Calculated properties

According to rev-vdW-DF2, a sheet of PbSnO2 (P4mm) (3 layers) has a mean NN distance of 2.278 Å, a vertical distance between the top and bottom atoms of 12.53 Å and an average layer-to-layer distance of 5.073 Å. According to WC, a WMo₂(100) slab (No. 69) (6.3 Å film) (remark: doubtful: it includes the strain energy of another functional's geometry) has a specific surface energy of 3.88 J m⁻². At the r2SCAN+rVV10 level, a sheet of CdCl2-type CoCl2 (R-3m) (2 layers) shows an E_vac − E_CBM of 5.35 eV. According to optB88-vdW, a 2D sheet of SbNbSe₄ (No. 10) (1 layer) has a vacuum work function of 5.47 eV. According to PBE+D3(BJ), a sheet of NbSnPtS6 (Cm) (1 layer) has a calculated band gap of 0.00 eV. According to PBE+D3, an Au₆Ag(001) slab (No. 12) (6.4 Å film) has a vacuum work function of 5.07 eV. According to r²SCAN, a CaF2-type CoSi₂(111) slab (15.5 Å film) has a N(E_F) of 0.453 states/eV per atom. According to PBEsol, S substituting for C in Ta2W3CN4 (P-6m2) (1 in 4) has a density of states N(E) averaged over approximately E_F ± 0.4 eV of 0.371 states/eV per atom. According to r²SCAN, Zn substituting for Al in Ni2AlAs (Pmn21) (under -0.8% of biaxial strain in the (001) plane (on the ordered crystal's own axes), 25% Zn) has a density of states N(E) averaged over approximately E_F ± 0.4 eV of 0.350 states/eV per atom. At the PBE level, K₄Pb₂P₂BrCl (No. 71) (remark: doubtful: the k-mesh, or the interpolation on it, may be too coarse) shows a density of 3.485 g/cm³, a mean NN distance of 2.904 Å and a c lattice constant of 10.52 Å. According to r²SCAN, a Mn₂Fe₂Co(010) slab (No. 8) (3.6 Å film) has a magnetic moment of 3.01 μB/atom. According to PBEsol, the (10-10) surface of ScInF6 (R-3) (8.1 Å film) (remark: doubtful: the cells may differ in a second way, such as a distortion that only some of them made, so their differences needn't come from the stated change) has a specific surface energy of 0.76 J m⁻². At the PBEsol level, Ga₂InP₂As (No. 44) shows a lattice constant a of 3.978 Å, a cell length b of 12.01 Å, a c lattice constant of 5.664 Å, a density of 4.801 g/cm³, a mean NN distance of 2.403 Å and a closest atom–atom distance of 2.357 Å. At the PBEsol level, In₃W (No. 225) (remark: doubtful: it includes the strain energy of another functional's geometry) shows an E_f of 0.90 eV/atom. At the r2SCAN+rVV10 level, a neutral tellurium-on-antimony antisite (site 1 of 3) in BiSb₃SeTe₅ (No. 8) (30-atom cell) shows a calculated energy separation between the highest filled and lowest empty states of 0.000 eV. According to PBEsol, a 2D sheet of SnHfPtSe₆ (remark: doubtful: the cell and its end members may not have kept one structure) has a mixing enthalpy ΔH_mix with respect to SnPt₂Se₆ and SnHf₂Se₆ in the same 2D structure of 17.13 meV per atom. According to PBEsol, a MnNbP₂(101̄0) slab (No. 164) (8.5 Å film) has a vacuum work function of 4.96 eV. According to revPBE, ordered Si₀.₇₅Ge₀.₂₅O₂ (No. 5) (remark: doubtful: it includes the strain energy of another functional's geometry) has an E_f of -2.14 eV/atom. At the PBEsol level, a neutral gallium-on-tellurium antisite (site 1 of 4) in a sheet of Ga₃Te₂Se (36-atom cell) (remark: doubtful) shows a vacuum work function of 4.74 eV. At the r2SCAN+D3(BJ) level, a 2D sheet of TiSSe (No. 156) (2 layers) shows a density of states N(E) averaged over approximately E_F ± 0.2 eV of 0.138 states/eV per atom. At the PBE level, sulfur-site arsenic in MgCd₂SSe₂ (No. 44) (under -1.2% of biaxial strain in the (001) plane (on the ordered crystal's own axes), 1 in 5) (remark: doubtful: the moment doesn't fit the electron count, so bands are partly filled on this k-mesh) shows a net spin magnetisation per cell of 0.748 Bohr magnetons and a largest local magnetic moment (spin contribution) of 0.159 Bohr magnetons. According to TPSS, titanium-site bismuth in rock-salt TiN (No. 225) (1 in 16) has a density of states N(E) averaged over approximately E_F ± 0.4 eV of 0.374 states/eV per atom. According to PBE, C49 TiSi₂ has an atomic volume of 14.4 A^3/atom. When TiSi2 (Fddd) is measured, the volume is 14.14 Å³/atom (diffraction). According to r²SCAN, an ordered Si₀.₅Ge₀.₅C(100) slab (No. 115) (11.0 Å film, hydrogen-capped) has an E_vac − E_VBM of 4.83 eV. According to LDA, a 2D sheet of 2H-NbS₂ (4 layers) has a vacuum work function of 6.37 eV. According to PBE, a sheet of Zr2HfSnTe8 (P2/m) (2 layers) has a calculated band gap of 0.00 eV. According to r²SCAN, sulfur-site phosphorus in Cd₃SSe₂ (No. 164) (1 in 4) (remark: doubtful: the average over energy may be far from the value at the Fermi level itself, and can even change the other way) has a density of states N(E) averaged over approximately E_F ± 0.4 eV of 0.301 states/eV per atom. At the LDA level, copper-site nickel in theta-CuGa₂ (1 in 8) shows a density of states N(E) averaged over approximately E_F ± 0.4 eV of 0.258 states/eV per atom. At the SevenNet-0+D3(BJ) (machine-learned potential) level, Sr₄ZrTi₃O₁₂ (No. 229) (remark: doubtful: the cell and its end members may not have kept one structure) shows an enthalpy of mixing ΔH_mix from the Pm3̄m end members SrTiO₃ and SrZrO₃ of 11.70 meV per atom. At the SevenNet-l3i5 (machine-learned potential) level, neutral interstitial lithium in MgLiN (No. 44) (under -2.4% of biaxial strain in the (110) plane, 24-atom cell, from the pure elements) shows a formation enthalpy of 1.44 eV. At the LDA level, neutral copper at an interstitial site in PbBi₂Te₄ (No. 160) (28-atom cell, from the pure elements) (remark: doubtful: it includes the strain energy of another functional's geometry) shows a formation enthalpy of 0.87 eV. According to PBE, the (11-20) surface of InAlN2 (P3m1) (5.0 Å film) (remark: doubtful: it includes the strain energy of another functional's geometry) has a specific surface energy of 1.47 J m⁻².